DFT results

At the r²SCAN level, rutile chromium dioxide shows a largest atomic magnetic moment of 1.83 Bohr magnetons, a magnetic polarization J of 0.83 T, a magnitude of the spin polarization at the Fermi level of 100 % and a FM stabilisation energy against the most favourable competing order of 49.4 meV per magnetic atom. As measured, it has a saturation magnetisation of 0.647 T (298 K). According to r2SCAN+rVV10, tetragonal Ga$_{2}$TeS$_{2}$ in I4$_{1}$md has a compression modulus of 33 GPa. At the r²SCAN level, Mn2SiO4 in Pnma shows a V/N of 11.5 Å3/atom. As measured, it has a volume of 11.61 Å³/atom (diffraction). At the r²SCAN level, the (010) surface of Cu2CdSiS4 in Pmn21 shows an ionization potential of 5.29 eV. At the RPBE level, the (11-20) surface of NiAs-type MnSb in P63/mmc shows a RPBE ΔE$_{ads}$(*N) of 0.31 eV. At the r²SCAN level, the (221) face of L21 Rh$_{2}$CuSn shows a work function Φ of 4.59 eV. According to r2SCAN+rVV10, tetragonal La$_{2}$ScSi$_{2}$ in P4/mbm has a G-modulus of 49 GPa and a Young's modulus E of 120 GPa. According to r2SCAN+rVV10, triclinic Tb$_{8}$Cu$_{3}$Te$_{16}$ in P1 has a V/N of 28.4 Å3/atom.